vdW-DF3-opt2 run on YHO in R-3m, No. 166 finished: theoretical band gap E_g = 2.90 eV; vs lab value: YHO (fcc): optical gap 3.6 eV (film, direct allowed transitions, approximate value)
GW (G0W0@r2SCAN) run on garnet-type Sr3Y2Ge3O12, start: r²SCAN finished: theoretical band gap E_g = 5.93 eV
DFT-HSE06 run on chalcopyrite CuInSe2 in I-42d finished: theoretical band gap E_g = 0.77 eV; vs lab value: band gap 1.04 eV (chalcopyrite, single crystal, 300 K, spectroscopic ellipsometry)
an optimally tuned hybrid with spin-orbit coupling run on Cu2ZrSeS2 in C2/m, No. 12 finished: theoretical band gap E_g = 1.33 eV
DFT-HSE06 run on AgZn2InPo4 in I-42m, No. 121 (remark: without spin-orbit coupling) finished: theoretical band gap E_g = 0.12 eV
GW (G0W0@r2SCAN) run on Sc15W16SbN48 in R3, No. 146, start: r²SCAN finished: theoretical band gap E_g = 1.02 eV
r2SCAN+U run on CuNiMnO4 (copper nickel manganese oxide) in Imma, No. 74 finished: theoretical band gap E_g = 0.81 eV
DFT-HSE06 run on Bi4TeS5 in P21/m finished: theoretical band gap E_g = 1.32 eV
DFT-HSE06 run on HgCd2Te2S in Cmc21, No. 36 finished: theoretical band gap E_g = 1.18 eV
DD-r2SCANH with spin-orbit coupling run on AgCuIn2Sn2S8 in Imm2, No. 44 finished: theoretical band gap E_g = 1.45 eV
DFT (LDA) run on diamond-cubic Ge in Fd-3m, No. 227 finished: theoretical band gap E_g = 0.00 eV
DD-r2SCANH with spin-orbit coupling run on Cu2O (copper oxide) in Pn-3m, No. 224 finished: theoretical band gap E_g = 1.69 eV; vs lab value: band gap 2.17 eV (cubic, 298 K)
DFT-r2SCAN run on Hf24SnSi7O64 in P-42m, No. 111 finished: theoretical band gap E_g = 4.99 eV
DFT-r2SCAN run on Fe5B3 (iron boride) in I4/mcm, No. 140 finished: theoretical band gap E_g = 0.00 eV
DFT-r2SCAN run on Y2SiTe in I41/amd, No. 141 finished: theoretical band gap E_g = 0.00 eV
r2SCAN+U run on V2P3O10 in P21/m, No. 11 finished: theoretical band gap E_g = 0.90 eV
r2SCAN+rVV10 run on AgZnInTe3 in I-42d finished: theoretical band gap E_g = 0.82 eV
DFT-HSE06 run on Cu2Te3 (copper telluride) in C2/m, No. 12 finished: theoretical band gap E_g = 0.00 eV
G0W0 with spin-orbit coupling run on CdC2O2N2H6I2 in P-1, No. 2 finished: theoretical band gap E_g = 5.00 eV
DFT-r2SCAN run on TmCu4Ge2 (thulium copper germanide) in P42/mnm, No. 136 (remark: 4f levels left out) finished: theoretical band gap E_g = 0.00 eV
DFT-HSE06 run on Cs2Gd6N2Te7 in C2/m, No. 12 finished: theoretical band gap E_g = 1.40 eV
DFT-r2SCAN run on intermetallic YPd6Hg5 in Cmmm, No. 65 finished: theoretical band gap E_g = 0.00 eV
DFT-HSE06 run on LiCa8Mn15Sb16 (lithium calcium manganese antimonide) in Cm, No. 8 finished: theoretical band gap E_g = 0.00 eV
DFT-HSE06 run on CoIn12V3O28 (cobalt indium vanadium oxide) in Imm2, No. 44 finished: theoretical band gap E_g = 1.49 eV